CsTi3Bi5 (P6/mmm) was studied in vdW-DF-cx, where its mean atomic volume equals 29.5 A^3/atom.
In the lab, Ta4AlC3 (P63/mmc) shows a volume of 12.64 Å³/atom (293 K, diffraction). Within revTPSS, Ta₄AlC₃ MAX phase is found to have a mean atomic volume of 12.6 A^3/atom.
In the lab, Ag3VO4 (C2/c) shows a volume of 14.55 Å³/atom (153 K, diffraction). monoclinic Ag₃VO₄ was studied in HSEsol, where its mean atomic volume equals 14.3 A^3/atom.
In the lab, CeCo3B2 (P6/mmm) shows a volume of 11.23 Å³/atom (diffraction). CeCo₃B₂ (P6/mmm, No. 191) was studied in optB88-vdW, where its mean atomic volume equals 11.1 A^3/atom.